Simulation summary

We ran r2SCAN on Lu2NbO6H (P2, No. 3) (no spin) and found that its density is 7.99 g/cm³ and its cohesive energy is 6.61 eV/atom.
When palmierite-type Nb2Ba3O8 (compare: mixture) is calculated with PBE, the volume in PBE is 17.88 Å³ per atom and the formation energy in PBE is -2.919 eV per atom. As measured, it has a volume of 17.29 Å³/atom (diffraction).
We ran r2SCAN on LiTaNb2N4 (Pnnm) and found that its formation energy is -1.38 eV/atom.
When AlCdCl4 (R-3, No. 148) is calculated with r²SCAN+D4, the formation energy is -1.57 eV/atom.
When LaMgPdHg (Cmc21) is calculated with PBE, the density is 8.30 g/cm³, the energy above competing phases is 22 meV/atom, the cohesive energy is 3.03 eV/atom and the states at Fermi level is 0.47 per eV per atom.
We ran DD-r²SCANH with spin-orbit coupling on KCuSe (I4/m) and found that its excess of the least direct gap over the band gap by DD-r2SCANH is 0.00 eV.
We ran r2SCAN on Ir2Zn3Sn (Cmcm) and found that its bulk modulus is 98 GPa.
When BiSb2Se2 (C2/m, No. 12) is calculated with r²SCAN+D4, the net magnetic moment is 0.00 μB/atom.
We ran r2SCAN on strontium disilicide (P-3m1, No. 164) (no spin) and found that its density is 3.39 g/cm³, its cohesive energy is 4.13 eV/atom and its states at Fermi level is 0.17 per eV per atom. In the lab, SrSi2 (phase not stated) shows a density of 3.35 g/cm³ (cubic).
When lutetium(III) selenide (P2_1/m, No. 11) is calculated with HSE06, the computed least direct gap is 1.60 eV.
When CoS (F-43m) is calculated with r2SCAN, the computed least direct gap is 0.90 eV.
When VCuO3 (Im-3, No. 204) is calculated with PBE, the shear modulus is 97 GPa and the Young's modulus is 255 GPa.